Computed values

Calculations on NaFeSnO₄ [Pmc2₁] with r2SCAN+U (remark: without scattering by spins) yield a κL along a at room temperature (BTE, r2SCAN+U) of 11.62 W m⁻¹ K⁻¹, a κ_lat,b (300 K, BTE, r²SCAN+U) of 4.47 W m⁻¹ K⁻¹, a phonon thermal conductivity in the c direction at room temperature from the BTE with r2SCAN+U force constants of 4.38 W m⁻¹ K⁻¹, a phonon thermal conductivity κph in the direction where it is highest, from the Boltzmann equation with r2SCAN+U at room temperature of 11.62 W m⁻¹ K⁻¹ and a κl,avg (300 K, isotopically pure, BTE, r²SCAN+U) of 6.88 W m⁻¹ K⁻¹.

Calculations on Ba₄Cu₂Sc₂O₉ [Fmmm] with r2SCAN+U (remark: without scattering by spins) yield a κL along a at room temperature (BTE, r2SCAN+U) of 3.40 W m⁻¹ K⁻¹, a κ_lat,b (300 K, BTE, r²SCAN+U) of 3.44 W m⁻¹ K⁻¹, a phonon thermal conductivity in the c direction at room temperature from the BTE with r2SCAN+U force constants of 2.79 W m⁻¹ K⁻¹, a phonon thermal conductivity κph in the direction where it is highest, from the Boltzmann equation with r2SCAN+U at room temperature of 3.44 W m⁻¹ K⁻¹ and a κl,avg (300 K, isotopically pure, BTE, r²SCAN+U) of 3.22 W m⁻¹ K⁻¹.

With r2SCAN+U, we obtain for RbCuO2 [Cmcm] a κL along a at room temperature (BTE, r2SCAN+U) of 1.60 W m⁻¹ K⁻¹, a κ_lat,b (300 K, BTE, r²SCAN+U) of 2.24 W m⁻¹ K⁻¹, a phonon thermal conductivity in the c direction at room temperature from the BTE with r2SCAN+U force constants of 12.49 W m⁻¹ K⁻¹, a phonon thermal conductivity κph in the direction where it is highest, from the Boltzmann equation with r2SCAN+U at room temperature of 12.49 W m⁻¹ K⁻¹, a MFP above which phonons contribute half of κL at room temperature from the Boltzmann transport equation with r²SCAN+U of 9.0 nm and a κl,avg (300 K, isotopically pure, BTE, r²SCAN+U) of 5.53 W m⁻¹ K⁻¹.

Calculations on CaMn₂SnO₆ [R3] with r2SCAN+U (remark: without scattering by spins) yield a κL along a at room temperature (BTE, r2SCAN+U) of 8.24 W m⁻¹ K⁻¹, a κ_lat,b (300 K, BTE, r²SCAN+U) of 8.24 W m⁻¹ K⁻¹, a phonon thermal conductivity in the c direction at room temperature from the BTE with r2SCAN+U force constants of 5.92 W m⁻¹ K⁻¹, a phonon thermal conductivity κph in the direction where it is highest, from the Boltzmann equation with r2SCAN+U at room temperature of 8.24 W m⁻¹ K⁻¹ and a κl,avg (300 K, isotopically pure, BTE, r²SCAN+U) of 7.52 W m⁻¹ K⁻¹.

Calculations on SrCu2O2 [I41/amd] with r2SCAN+U yield a κL along a at room temperature (BTE, r2SCAN+U) of 2.59 W m⁻¹ K⁻¹, a κ_lat,b (300 K, BTE, r²SCAN+U) of 2.59 W m⁻¹ K⁻¹, a phonon thermal conductivity in the c direction at room temperature from the BTE with r2SCAN+U force constants of 2.82 W m⁻¹ K⁻¹, a phonon thermal conductivity κph in the direction where it is highest, from the Boltzmann equation with r2SCAN+U at room temperature of 2.82 W m⁻¹ K⁻¹, a MFP above which phonons contribute half of κL at room temperature from the Boltzmann transport equation with r²SCAN+U of 9.3 nm and a κl,avg (300 K, isotopically pure, BTE, r²SCAN+U) of 2.68 W m⁻¹ K⁻¹.

With r2SCAN+U, we obtain for CuNiMnO₄ [Imma] (remark: without scattering by spins) a κL along a at room temperature (BTE, r2SCAN+U) of 4.11 W m⁻¹ K⁻¹, a κ_lat,b (300 K, BTE, r²SCAN+U) of 9.11 W m⁻¹ K⁻¹, a phonon thermal conductivity in the c direction at room temperature from the BTE with r2SCAN+U force constants of 5.82 W m⁻¹ K⁻¹, a phonon thermal conductivity κph in the direction where it is highest, from the Boltzmann equation with r2SCAN+U at room temperature of 9.11 W m⁻¹ K⁻¹ and a κl,avg (300 K, isotopically pure, BTE, r²SCAN+U) of 6.38 W m⁻¹ K⁻¹.

Calculations on MnSn(BO₃)₂ [R3̄] with r2SCAN+U (remark: without scattering by spins) yield a κL along a at room temperature (BTE, r2SCAN+U) of 12.37 W m⁻¹ K⁻¹, a κ_lat,b (300 K, BTE, r²SCAN+U) of 12.37 W m⁻¹ K⁻¹, a phonon thermal conductivity in the c direction at room temperature from the BTE with r2SCAN+U force constants of 8.01 W m⁻¹ K⁻¹, a phonon thermal conductivity κph in the direction where it is highest, from the Boltzmann equation with r2SCAN+U at room temperature of 12.37 W m⁻¹ K⁻¹ and a κl,avg (300 K, isotopically pure, BTE, r²SCAN+U) of 11.21 W m⁻¹ K⁻¹.

With r2SCAN+U, we obtain for MgVO₃ [Cmcm] (remark: without scattering by spins) a κL along a at room temperature (BTE, r2SCAN+U) of 14.09 W m⁻¹ K⁻¹, a κ_lat,b (300 K, BTE, r²SCAN+U) of 10.57 W m⁻¹ K⁻¹, a phonon thermal conductivity in the c direction at room temperature from the BTE with r2SCAN+U force constants of 14.16 W m⁻¹ K⁻¹, a phonon thermal conductivity κph in the direction where it is highest, from the Boltzmann equation with r2SCAN+U at room temperature of 14.16 W m⁻¹ K⁻¹ and a κl,avg (300 K, isotopically pure, BTE, r²SCAN+U) of 13.02 W m⁻¹ K⁻¹.

Calculations on ScWO₄ [Cmmm] with r2SCAN+U (remark: without scattering by spins) yield a κL along a at room temperature (BTE, r2SCAN+U) of 16.17 W m⁻¹ K⁻¹, a κ_lat,b (300 K, BTE, r²SCAN+U) of 14.11 W m⁻¹ K⁻¹, a phonon thermal conductivity in the c direction at room temperature from the BTE with r2SCAN+U force constants of 31.87 W m⁻¹ K⁻¹, a phonon thermal conductivity κph in the direction where it is highest, from the Boltzmann equation with r2SCAN+U at room temperature of 31.87 W m⁻¹ K⁻¹ and a κl,avg (300 K, isotopically pure, BTE, r²SCAN+U) of 20.82 W m⁻¹ K⁻¹.

With r2SCAN+U, we obtain for Al₃CrO₆ [R3] (remark: without scattering by spins) a κL along a at room temperature (BTE, r2SCAN+U) of 28.56 W m⁻¹ K⁻¹, a κ_lat,b (300 K, BTE, r²SCAN+U) of 28.56 W m⁻¹ K⁻¹, a phonon thermal conductivity in the c direction at room temperature from the BTE with r2SCAN+U force constants of 29.87 W m⁻¹ K⁻¹, a phonon thermal conductivity κph in the direction where it is highest, from the Boltzmann equation with r2SCAN+U at room temperature of 29.87 W m⁻¹ K⁻¹ and a κl,avg (300 K, isotopically pure, BTE, r²SCAN+U) of 29.10 W m⁻¹ K⁻¹.

Calculations on Cu₆CrO₈ [Fm3̄m] with r2SCAN+U (remark: without scattering by spins) yield a κL along a at room temperature (BTE, r2SCAN+U) of 11.91 W m⁻¹ K⁻¹, a κ_lat,b (300 K, BTE, r²SCAN+U) of 11.91 W m⁻¹ K⁻¹, a phonon thermal conductivity in the c direction at room temperature from the BTE with r2SCAN+U force constants of 11.91 W m⁻¹ K⁻¹, a phonon thermal conductivity κph in the direction where it is highest, from the Boltzmann equation with r2SCAN+U at room temperature of 11.91 W m⁻¹ K⁻¹ and a κl,avg (300 K, isotopically pure, BTE, r²SCAN+U) of 12.35 W m⁻¹ K⁻¹.

With r2SCAN+U, we obtain for Na₂CuFeO₄ [P2/m] (remark: without scattering by spins) a κL along a at room temperature (BTE, r2SCAN+U) of 15.17 W m⁻¹ K⁻¹, a κ_lat,b (300 K, BTE, r²SCAN+U) of 16.25 W m⁻¹ K⁻¹, a phonon thermal conductivity in the c direction at room temperature from the BTE with r2SCAN+U force constants of 8.67 W m⁻¹ K⁻¹, a phonon thermal conductivity κph in the direction where it is highest, from the Boltzmann equation with r2SCAN+U at room temperature of 16.25 W m⁻¹ K⁻¹ and a κl,avg (300 K, isotopically pure, BTE, r²SCAN+U) of 13.16 W m⁻¹ K⁻¹.

With r2SCAN+U, we obtain for vanadium dioxide(M1) (remark: without scattering by spins) a κL along a at room temperature (BTE, r2SCAN+U) of 5.76 W m⁻¹ K⁻¹, a κ_lat,b (300 K, BTE, r²SCAN+U) of 4.73 W m⁻¹ K⁻¹, a phonon thermal conductivity in the c direction at room temperature from the BTE with r2SCAN+U force constants of 5.29 W m⁻¹ K⁻¹, a phonon thermal conductivity κph in the direction where it is highest, from the Boltzmann equation with r2SCAN+U at room temperature of 6.13 W m⁻¹ K⁻¹ and a κl,avg (300 K, isotopically pure, BTE, r²SCAN+U) of 5.36 W m⁻¹ K⁻¹. Measurements on it find a thermal conductivity of 3.5 W/(m K) (polycrystal, 99% dense, 295 K, laser flash).

Calculations on Zn₂NiTa₂O₈ [C2/c] with r2SCAN+U (remark: without scattering by spins) yield a κL along a at room temperature (BTE, r2SCAN+U) of 3.65 W m⁻¹ K⁻¹, a κ_lat,b (300 K, BTE, r²SCAN+U) of 3.95 W m⁻¹ K⁻¹, a phonon thermal conductivity in the c direction at room temperature from the BTE with r2SCAN+U force constants of 6.01 W m⁻¹ K⁻¹, a phonon thermal conductivity κph in the direction where it is highest, from the Boltzmann equation with r2SCAN+U at room temperature of 6.01 W m⁻¹ K⁻¹ and a κl,avg (300 K, isotopically pure, BTE, r²SCAN+U) of 4.56 W m⁻¹ K⁻¹.

With r2SCAN+U, we obtain for FeCr₂O₄ (iron(II) chromite) [I4₁/amd] (remark: without scattering by spins) a κL along a at room temperature (BTE, r2SCAN+U) of 19.39 W m⁻¹ K⁻¹, a κ_lat,b (300 K, BTE, r²SCAN+U) of 19.39 W m⁻¹ K⁻¹, a phonon thermal conductivity in the c direction at room temperature from the BTE with r2SCAN+U force constants of 18.72 W m⁻¹ K⁻¹, a phonon thermal conductivity κph in the direction where it is highest, from the Boltzmann equation with r2SCAN+U at room temperature of 19.39 W m⁻¹ K⁻¹ and a κl,avg (300 K, isotopically pure, BTE, r²SCAN+U) of 19.30 W m⁻¹ K⁻¹. In the lab, FeCr2O4 (chromite, Fd-3m) shows a thermal conductivity of 2.52 W/(m K) (polycrystal, 298 K).